With PBE, we obtain for ordered CoGe0.25Si0.75 [Pm] (under 16 GPa) a magnetic moment of 0.12 μ_B/atom.
With PBE, we obtain for MgZn2N2 [P-3m1] an elastic stiffness c33 of 163.6 GPa, an elastic stiffness c44 of 64.95 GPa, a Poisson's ratio ν_H in the Hill approximation of 0.309, an aggregate compressional wave velocity V_P of 6.085 km/s, a S-wave velocity of the polycrystalline material of 3.198 km/s and an elastic-constant Debye temperature T_D of 474.8 K.
With r²SCAN, we obtain for gamma-Nb5Si3 (remark: doubtful: it includes the strain energy of another functional's geometry) a formation energy of -0.63 eV atom⁻¹. Experiment gives Nb5Si3 (I4/mcm) a formation enthalpy of -452.2 kJ/mol, or -0.5858 eV/atom.
Calculations on fluorite-type PtGa2 [Fm-3m] with r²SCAN yield an elastic stiffness c44 of 49.29 GPa, a Poisson's ratio ν_H in the Hill approximation of 0.393, an aggregate compressional wave velocity V_P of 4.091 km/s, a S-wave velocity of the polycrystalline material of 1.721 km/s and an elastic-constant Debye temperature T_D of 223.5 K.
With AM05, we obtain for NbWTi2O8 [Pm] a density of states within about 0.4 eV of the Fermi energy of 0.424 states/eV per atom.
Calculations on Ba2TiSnO6 [Amm2] (ε_[001] = +1.6%, uniaxial) with PBEsol yield a strain energy E_s of 1.867 meV/atom and a uniaxial stress (tension positive) of 2.957 GPa.
With PBE, we obtain for wurtzite InN [P6_3mc] an atomic volume of 16.0 Å3/atom. Experiment gives it a volume of 15.39 Å³/atom (diffraction).
Calculations on ordered MgSn0.5Si0.5N2 [C2] (+2.4% equibiaxial strain in (001)) with SevenNet-l3i5 (machine-learned potential) yield a strain energy E_s of 11.18 meV/atom and an average of the two in-plane principal stresses (tension taken as positive) of 5.849 GPa.
Calculations on Ni5In4Sn3 [I4mm] with PBE yield a magnetic moment of 0.00 μ_B/atom.
With PET-OMat-S (machine-learned potential), we obtain for CuPt-ordered In0.5Ga0.5Sb [R3m] (+0.75% equibiaxial strain in (0001)) (remark: without LO-TO splitting) a highest Γ-point phonon frequency of 191 cm^-1.
With r²SCAN, we obtain for ordered SnS1.25Se0.5Te0.25 [Cm] (+1.5% equibiaxial strain in (001)) a length of lattice vector a of 13.25 Å, a b lattice parameter of 7.726 Å, a lattice parameter c of 7.580 Å, a theoretical density of 4.798 g/cm^3, an avg. NN distance r_NN of 2.642 Å and a shortest center-to-vertex distance in the Sn coordination polyhedron of 2.580 Å.
Calculations on Pb2Si2CGe3 [Pm] with SevenNet-0 (machine-learned potential) yield a polycrystalline shear modulus in the Voigt-Reuss-Hill approximation of 11.86 GPa, a Young's modulus E in the Hill approximation of 32.91 GPa, a Poisson's ratio ν_H in the Hill approximation of 0.388, an aggregate compressional wave velocity V_P of 3.284 km/s, a S-wave velocity of the polycrystalline material of 1.405 km/s and an elastic-constant Debye temperature T_D of 163.4 K.
With PBEsol, we obtain for ordered Zr0.75Ti0.25O2 [Pm-3m] an atomic volume of 10.4 Å3/atom.
Calculations on Fe7Co4Ni3 [P4/mmm] (ε_[001] = -2.25%, uniaxial) with PBEsol yield a density of states within about 0.4 eV of the Fermi energy of 1.026 states/eV per atom, a spin polarisation in the vicinity of the Fermi level of -64.83 %, a maximum site-projected spin moment of 2.720 μB and a uniaxial stress (tension positive) of -1.891 GPa.
Calculations on Ba2PbZrO6 [P4/mmm] with HSE06 yield a calculated direct band gap of 3.193 eV.
With r²SCAN, we obtain for Ni8SiGe3 [P-6m2] an atomic volume of 11.3 Å3/atom.